DFT results

1. InAl4As2Sb3 in Cm: PET-OMAD-S+D3(BJ) (machine-learned potential) formation energy -0.1 eV atom⁻¹
2. indium arsenide (InAs) in I4/m: r²SCAN volume 24 A^3/atom; vs measured: InAs (F-43m): volume = 27.79 Å³/atom (diffraction)
3. RbCdP in P63/mmc: GGA-PBEsol (remark: doubtful: the gap is so narrow that the bands may be inverted) directionally averaged hole effective mass (harmonic mean) 0.064 mₑ
4. WSi in P4/nmm, uniaxially strained by +2% along [100], zero transverse strain: r²SCAN (remark: without LO-TO splitting) highest optical phonon frequency at Γ 378 cm^-1
5. wurtzite SiGe: GGA-PBEsol theoretical direct gap Eg,dir 0.403 eV
6. BaCaSi4 in C2221: MACE-MPA-0 (machine-learned potential) formation energy -0.3 eV atom⁻¹
7. In6P3SbAs2 in C2/m: GGA-PBEsol B0 73 GPa
8. ZrNbGe2Sb2 in P4mm, -2% biaxial strain in the (001) plane: MACE-MPA-0 (machine-learned potential) strain energy 14.96 meV/atom, mean in-plane stress σ∥ (positive = tensile) -6.155 GPa